{"formula": "LiGaO2", "sg": "I41/amd", "xc": "SCAN", "atomic volume [Å³ per atom]": 9, "observed": "LiGaO2 (Pna21): volume 10.75 Å³/atom (diffraction)"}
{"formula": "Zr3ScN4", "sg": "Pm-3m", "xc": "GGA-PBE", "atomic volume [Å³ per atom]": 12}